Na9Sb2P [Immm] by PET-MAD-S 1.6 (machine-learned potential) => V/N 24.3 Å³ per atom
(010) ordered Cd<sub>0.25</sub>Zn<sub>0.75</sub>O surface [#8], 5.0 Å thick layer by PBE0@PBE => calculated energy gap 3.63 eV; vs experiment: Cd0.25Zn0.75O (alloy, P63mc): band gap = 2.46 eV (film, near-band-edge luminescence)
silver (Ag), (0001)-oriented film, ca. 7 Å thick by r²SCAN+SOC => workfunction 4.48 eV
ordered InP<sub>0.4</sub>As<sub>0.6</sub> [#44] by GFN1-xTB (tight binding) => Hill shear modulus 18.17 GPa, polycrystalline Young's modulus (Hill) 49.38 GPa, ω<sub>max</sub>(Γ) of the simulation cell 336.9 1/cm, VRH Poisson's ratio 0.359, empirical-model Hv 2.743 GPa, polycrystalline longitudinal sound velocity 3.979 km/s
MoSeTe [R3m] by LDA => frequency of the lowest Γ-point optical mode (negative values denote imaginary frequencies) 141.4 1/cm
(11-20) YLa surface [#160], 3.7 Å thick layer by PBE => electronic density of states near the Fermi level (within about 0.2 eV) 2.714 states/eV per atom
In4AlP3As2 [Cm] by MACE-MPA-0 (machine-learned potential) => bulk modulus B<sub>0</sub> 67 GPa
(010) ordered Hf<sub>0.5</sub>Zr<sub>0.5</sub>O<sub>2</sub> surface [#59], 3.6 Å thick layer by PBEsol => calculated energy gap 3.65 eV
InGaSb2 [Cm] by MACE-MPA-0 (machine-learned potential) => bulk modulus B<sub>0</sub> 40 GPa
NiCoSi<sub>2</sub>, (010)-oriented film, film thickness ~12 Å, plane indexed on the ordered lattice, Ru replacing the outermost Co atoms by PBEsol => avg. NN distance r<sub>NN</sub> 2.260 Å, thickness t measured between outermost atomic centres 10.87 Å, minimum distance d<sub>min</sub> from a substitution site to any atom in the rest of the slab 2.251 Å
cesium nickel chloride (CsNiCl<sub>3</sub>) [#194], (11-20) surface plane, 14.2 Å thick layer by vdW-DF2 => maximum atom-resolved spin moment 1.429 μ_B
(100) Si<sub>5</sub>CGe<sub>4</sub> surface [#44], 3.7 Å thick layer by PBEsol => ionization potential 5.07 eV